Calculated properties

- monoclinic W3MoS7O (space group Pm): PET-OMAD-S+D3(BJ) (machine-learned potential) mean atomic volume 15.9 Å3/atom
- tetragonal ordered CuIn0.5Al0.5Se2 (space group I-4): DD-PBE0 calculated band gap Eg 1.18 eV
- monoclinic Cu2ZnGeSe3Te (space group Cm): DFT-PBEsol density of states N(E) averaged over approximately EF ± 0.2 eV 0.072 states/eV per atom
- rhombohedral ordered Ga0.6Al0.4P0.2As0.8 (space group R3m), -0.8% uniaxial strain along [11-20]: hybrid DFT (HSE06) mean atomic volume 22.3 Å3/atom
- orthorhombic ordered Sn0.5Ge0.5O2 (space group Pmmm): DFT (r2SCAN) mean atomic volume 10.8 Å3/atom
- GaAl2P3 (space group I-4m2): SCAN calculated band gap Eg 1.89 eV
- hexagonal NbNi5 (space group P-62m): OFR2 density of states N(E) averaged over approximately EF ± 0.2 eV 0.844 states/eV per atom
- cubic Zr6CuGa (space group Pm-3): WC (remark: doubtful: it includes the strain energy of another functional's geometry) E_f -0.19 eV atom⁻¹
- Ba2LaRuO6 (space group R-3), +1.5% biaxial strain in the (0001) plane: DFT (LDA) (remark: not the ground state) highest spin magnetic moment among all atomic sites 1.840 μB [measured: unstrained Ba2LaRuO6 (P-1): ordered moment 1.96 μB (powder, for Ru, neutron diffraction)]
- orthorhombic CuAl (space group Cmme): DFT-PBEsol mean atomic volume 13.1 Å3/atom [measured: CuAl (C2/m): volume 14.03 Å³/atom (diffraction)]
- rocksalt lead monoselenide, +3% shear strain between [110] and [001]: hybrid DFT (HSE06) calculated band gap Eg 0.57 eV [measured: unstrained PbSe (Fm-3m): band gap 0.26 eV (295 K, optical absorption edge)]
- 4H-carborundum: QSGW calculated Eg (direct) 4.743 eV [measured: SiC (3C, F-43m): smallest direct gap 6.0 eV (298 K)]